Computed values

Formula; Symmetry; Case; experiment; Theory; Remark; Result
zinc-blende cadmium telluride; -; uniaxial strain ε = -1% along [111]; unstrained CdTe (F-43m): volume = 34.01 Å³/atom (diffraction); bond-order (force field); -; volume 33.9 Å³ per atom
ordered Si0.5Ge0.5O2; P2_1; +1.5% biaxial strain parallel to (001); -; RPBE; doubtful; hole mass (harmonic mean over directions) 3.175 m_e